First-principles data

| Compound | Space group | System | Theory | Remark | Magnetization M [Bohr magnetons per atom] | observed |
|---|---|---|---|---|---|---|
| Co3LuB2 | #191 | at the lattice parameters of ScCo3B2 | DFT (LDA) | - | 0.00 | - |
| La2MnAlO6 | P4/mmm | - | DFT-PBE | - | 0.35 | - |
| HfFeNaO4 | #26 | - | DFT (r2SCAN) | - | 0.00 | - |
| W2NiLi2O8 | #2 | (010) in-plane biaxial strain of +1% | LDA+U | - | 0.15 | - |
| RhPtCoRu | #99 | - | DFT-PBE | doubtful | 0.36 | - |
| lanthanum chromium oxide | #221 | - | DFT-PBEsol | not the ground state | 0.60 | - |
| CoCrBr4 | #65 | at p = 4 GPa | DFT (r2SCAN) | - | 0.17 | - |
| Fe3K2Cs2O6 | #12 | - | DFT (r2SCAN) | - | 0.00 | - |
| Fe3Rb2Ge5O14 | #2 | - | DFT (r2SCAN) | - | 0.17 | - |
| Pd2Co2Fe3 | #160 | uniaxial strain ∥ [0001]: -3.6%, transverse dimensions constant | DFT (LDA) | - | 1.33 | - |
| NiCoRu | #12 | +3% strain applied along the [010] axis | vdW-DF-C09 | - | 0.62 | - |
| L10 iron palladium | - | - | DFT-PBEsol | - | 1.62 | Fe0.5Pd0.5 (alloy, Fm-3m): saturation moment per atom 1.586 μB |
| MnCdO2 | #156 | at the lattice parameters of CdZnO2 | DFT-PBEsol | - | 1.22 | - |
| CrMnPSb | P3m1 | - | DFT (r2SCAN) | - | 1.36 | - |
| OsCaBa2O6 | #225 | - | TPSS | - | 0.20 | - |
| V2HgP4O14 | #2 | (010) in-plane biaxial strain of -1% | DFT (r2SCAN) | - | 0.19 | - |
| vanadium(IV) sulfide | - | two-dimensional structure | DFT (r2SCAN) | - | 0.34 | - |
| PdCo5 | #155 | uniaxial strain ∥ [1-100]: -3%, transverse dimensions constant | BLYP | - | 1.41 | - |
| Ta2CrN3 | P-62m | at 12 GPa | LAK | - | 0.27 | - |
| FeLiS2O8 | #12 | (100) in-plane biaxial strain of -1.5% | PBE+U | - | 0.42 | - |
| Sr3Co2O5Br2 | I4/mmm | - | DFT (LDA) | - | 0.25 | - |
| MnBi2Te4 | R-3m | -4.5% uniaxial strain along [11-20], other dimensions held | PBE+D3(BJ) | - | 0.71 | - |
| MnCoAs2O7 | C2 | - | DFT (r2SCAN) | - | 0.00 | - |
| EuSiN2 | P3m1 | - | r²SCAN+rVV10 | - | 1.74 | - |